1. InGaPAs in C2, I212121 order: DFT (PBE) volume 25.0 Å³/atom
2. L12 Fe3Pt in Pm-3m, #221: WC net magnetic moment 1.95 μB/atom; vs experiment: Fe0.75Pt0.25 (alloy, Fm-3m): saturation moment per atom = 2.2 μB (magnetization)
3. rhombohedral Al5PAs4 in R3m, #160: HSE06 hybrid DFT theoretical smallest direct gap 2.869 eV
4. tetragonal trizinc diarsenide in P42/nmc, #137: PET-OMat-S (machine-learned potential) volume 21.1 Å³/atom; vs experiment: volume = 20.33 Å³/atom (diffraction)
5. rhombohedral V3BiSb in R-3m, #166, +1% biaxial strain in the (0001) plane: r2SCAN meta-GGA lattice constant a 5.671 Å, lattice constant c 19.91 Å, density 8.687 g/cm³, mean distance to the nearest neighbour 2.693 Å, shortest distance from Sb to its first shell of neighbours 2.752 Å, longest distance from Sb to its first shell of neighbours 2.788 Å
6. Zr2Mo5CrN8 in P2/m, at 9 GPa: vdW-DF2 volume 10.8 Å³/atom
7. Bi2Se3, sheet: HSE06@PBE theoretical smallest direct gap 1.754 eV
8. trigonal SnGeSe4 in P-3m1, #164: r2SCAN meta-GGA (remark: doubtful) density of states within about 0.2 eV of the Fermi level 0.132 states/eV per atom
9. Zr4CN2 in I4/mmm: DFT (PBEsol) lattice constant a 4.572 Å, lattice constant c 9.291 Å, density 6.926 g/cm³, mean distance to the nearest neighbour 2.254 Å, shortest distance from Zr to its first shell of neighbours 2.210 Å, longest distance from Zr to its first shell of neighbours 2.323 Å
10. MgCd7Se3Te5 in Cm, +1% uniaxial strain along [010]: HSE06@PBE theoretical band gap 1.30 eV
11. RbZn4As3 in P4/mmm: DFT-LDA volume 20.9 Å³/atom; vs experiment: volume = 22.52 Å³/atom (200 K, diffraction)
12. tetragonal Al3PAs2 in I-4m2, #119: HSE06 hybrid DFT theoretical band gap 2.17 eV
13. tetragonal Ca2HfSnO6 in P4/mmm, #123: MACE-MPA-0 (machine-learned potential) lowest optical phonon at the zone centre (negative if imaginary) -148.7 cm⁻¹
14. tetragonal CuNi2O3 in I4/mmm, #139: DFT (PBE) volume 9.4 Å³/atom
15. hcp cobalt metal: DFT (PBEsol) net magnetic moment 1.59 μB/atom; vs experiment: saturation moment per atom = 1.7 μB (0 K)
16. monoclinic TaWC2 in C2/m, #12, -2.25% biaxial strain in the (001) plane: r2SCAN meta-GGA density of states within about 0.2 eV of the Fermi level 0.338 states/eV per atom
17. rhombohedral In2SSeTe in R3m, #160: PBE+D3(BJ) formation energy -0.41 eV/atom
18. orthorhombic GdCoNi4 in Cmmm, #65, +0.5% uniaxial strain along [100]: WC density of states within about 0.2 eV of the Fermi level 1.193 states/eV per atom, spin polarisation near the Fermi level -51.52 %, largest spin moment on one atom 6.853 μB
19. cubic lanthanum titanium trioxide: DFT (PBEsol) formation energy -3.33 eV/atom
20. orthorhombic GeSiO4 in C2221, #20, +2% uniaxial strain along [001]: DFT (PBE) mean electron effective mass 0.53 m_e
21. indium(II) telluride, freestanding sheet: DFT (PBE) electron affinity 4.09 eV
22. hexagonal Mg5Ni9P7 in P-6, #174: DFT (PBE) formation energy -0.60 eV/atom
23. MgCd2Zn2S5 in C2/m: MACE-MPA-0 (machine-learned potential) lowest optical phonon at the zone centre (negative if imaginary) -97.01 cm⁻¹
24. tetragonal InGa2As3 in I-4m2, #119, +1.6% biaxial strain in the (001) plane: GFN1-xTB (tight binding) energy relative to the unstrained cell 2.761 meV/atom, mean in-plane stress, positive in tension 1.099 GPa
25. WMoTe4, freestanding sheet, -2.4% biaxial strain in its plane: HSE06@PBE electron affinity 3.23 eV
26. trigonal stannic oxide in P3221, #154: SevenNet-0 (machine-learned potential) formation energy -1.37 eV/atom; vs experiment: SnO2 (rutile, P42/mnm): formation enthalpy = -138.8 kcal/mol
27. orthorhombic SnGeO4 in Cmmm, #65, +4.5% uniaxial strain along [100]: PET-MAD-S 1.6 (machine-learned potential) volume 11.0 Å³/atom
28. zinc-blende gallium(III) antimonide: DFT (PBEsol) volume 28.5 Å³/atom
29. trigonal Au2CuIn3Sn6 in P3m1, #156: PET-OMat-S (machine-learned potential) (remark: without LO-TO splitting) highest zone-center phonon frequency 162 cm-1
30. hexagonal NaNbSe2 in P63/mmc, #194, -1.2% biaxial strain in the (0001) plane: DFT (PBEsol) strain normal to the (0001) plane 0.831 %
31. Al4TeSe2S in P3m1, -1.6% uniaxial strain along [1-100]: DFT-LDA (remark: doubtful: the gap is so narrow that the bands may be inverted) hole mass (harmonic mean over directions) 0.298 m_e
32. CuPt-ordered GaAlAs2 in R3m: DFT (PBE) (remark: without LO-TO splitting) highest zone-center phonon frequency 349 cm-1